How well do first-principles methods describe C20H16N2O2 (P-1)?

Volume: calculated: r²SCAN+rVV10 9.26 Å³/atom | measured: 9.71 Å³/atom (100 K, diffraction)